Simulation summary

[r2SCAN meta-GGA] Y4In2O (P21/m), +1% biaxial strain in the (001) plane: V/N = 26.8 Å³/atom
[r2SCAN meta-GGA] NiO (R-3m, no. 166): V/N = 9.0 Å³/atom [observed: NiO (Fm-3m): volume = 9.08 Å³/atom (diffraction)]